| compound | symmetry | functional | theoretical band gap [eV] | expt. |
|---|---|---|---|---|
| RuCu$_7$Bi$_7$SrO$_8$Se$_8$ | Pm | HSE06 | 0.58 | - |
| In$_2$CdTe$_4$ | P-42m | r²SCAN+rVV10 | 1.18 | In2CdTe4 (I-4): band gap 1.27 eV (optical absorption) |
| Sr5CdP2F | I4/mcm | r2SCAN | 0.62 | - |
| Zr$_9$PdMg$_{20}$O$_{40}$ | C2/m | HSE06 | 3.60 | - |